DFT results

LiRuF6 [P312] by HSE06 => computed largest eigenvalue gap in the neighborhood of the Fermi level 3.427 eV, computed energy separation between the highest filled and lowest empty states 3.427 eV, max. atomic spin moment ms 2.280 Bohr magnetons
CaPdAl2Si [Fmm2] by LAK => electronic density of states near the Fermi level (within about 0.4 eV) 0.232 states/eV per atom
SrBeSbH [P3m1], As_Sb, 1 out of 9 by PBEsol => substitutional energy -0.3 eV
alpha-cristobalite GeO2 [P41212], (101) surface, 12.3 Å film by PBEsol => ionization potential 8.4 eV
CrAlSe3 [P2_1/m], 2D sheet, 2 monolayers by HSE06 => E_vac − E_CBM 4.5 eV
pyrochlore gadolinium stannate, Si_O (next to 4 Gd), 1 out of 28 by DSH (remark: doubtful) => computed largest eigenvalue gap in the neighborhood of the Fermi level 1.839 eV; vs expt.: undoped Gd2Sn2O7 (Fd-3m): band gap 4.9 eV (experimental value quoted from Pei et al.)
MgZn6Se7 [R3m], neutral Vac_Zn (site 3 of 6), 42-atom cell, chemical potentials of the pure elements by r2SCAN => formation energy E_f 3.9 eV
GaB3N4 [P-43m] by DD-r2SCANH => computed energy gap 5.7 eV
SrRhCoSi2 [I-4m2] by PET-OMat-S (machine-learned potential) => bulk modulus K 76 GPa
Mg2Pt4Pd2B [I4/mmm], (101) slab, slab thickness = 9.3 Å by r2SCAN => surface formation energy 1.7 J/m²
Nb2V2C3 [C2/m] by r2SCAN+rVV10 => electronic density of states near the Fermi level (within about 0.4 eV) 0.480 states/eV per atom
Pd3Cu2In [Cmmm], (010) slab, slab thickness = 6.2 Å by PBEsol => computed energy gap 0.0 eV
InAl4As2Sb3 [Cm] by M05-2X => computed energy gap 2.3 eV
CdZn3Se4 [Pmm2], In_Zn (site 2 of 2), 1 out of 12 by mBEEF (remark: doubtful: it includes the strain energy of another functional's geometry) => substitutional energy 1.5 eV
MgZn3SeTe3 [Cm] by PET-OMAD-S (machine-learned potential) (remark: without LO-TO splitting) => highest-frequency Γ mode without LO–TO splitting 284 cm-1
NiNbO4 [C2/m], (001) slab, slab thickness = 6.1 Å by HSE06 (remark: doubtful: it includes the strain energy of another functional's geometry) => surface formation energy 0.2 J/m²
KInTe2 [I4/mcm], (100) slab, slab thickness = 4.3 Å by r2SCAN => computed Eg (direct) 2.422 eV
Ba2SeTe [R-3m], (11-20) slab, slab thickness = 9.5 Å by PBEsol => ionization potential 4.0 eV
GaAl2N3 [C2/m], (100) slab, slab thickness = 18.5 Å by HSEsol => computed Eg (direct) 3.189 eV; vs expt.: GaAl2N3 (alloy, P63mc): band gap 4.87 eV (film, optical transmittance and reflectance)
YAuSi [P-6m2] by r2SCAN => E_f -0.9 eV per atom
Mg3ZnO4 [Cm], (010) slab, slab thickness = 4.9 Å by r2SCAN+D3(BJ) => surface formation energy 1.7 J/m²
TiNbPd14 [Cmmm] by r2SCAN+SOC (remark: doubtful: it includes the strain energy of another functional's geometry) => E_f -0.3 eV per atom
Bi2Sb2SeTe5 [P2/m] by r2SCAN+D4 => CBM effective mass 0.12 m_0
beta-ZnP2 [P21/c], B substituting for P (site 4 of 4), 1 in 16 by r2SCAN => cell length a 8.849 angstrom, b-axis lattice constant 7.233 angstrom, lattice parameter c 7.328 angstrom, ⟨dNN⟩ (dopant site, 4-fold coordination) 2.097 angstrom, relative change in mean atomic volume -2.622 %
Y2Pd2Cu3 [C2/m], (100) slab, slab thickness = 4.4 Å by r2SCAN => mean NN distance 2.512 angstrom, slab thickness d between the centres of the outermost atoms 2.463 angstrom, shortest interatomic distance 2.381 angstrom
Al2GeO5 [Cmcm], (001) slab, slab thickness = 9.4 Å by HSE06 => ionization potential 9.5 eV
Hf4NbC5 [I4/m] by HSE06 => electronic density of states near the Fermi level (within about 0.4 eV) 0.160 states/eV per atom
Cd2OS [I-42d], (110) slab, slab thickness = 5.8 Å by PBEsol => computed Eg (direct) 1.264 eV
In3AlN3P [P3m1], O_N (next to 1 Al), 1 out of 12 by PBEsol => substitutional energy -2.0 eV
dicalcium cuprate [Immm], P_Cu, 1 out of 5 by LDA => electronic density of states near the Fermi level (within about 0.4 eV) 0.126 states/eV per atom
MgSnO2 [Ama2] by r2SCAN+rVV10 => computed Eg (direct) 2.708 eV
TiAl2 [I41/amd], neutral Al vacancy (next to 8 Al and 4 Ti), 24-atom cell by TPSS => electronic density of states near the Fermi level (within about 0.4 eV) 0.505 states/eV per atom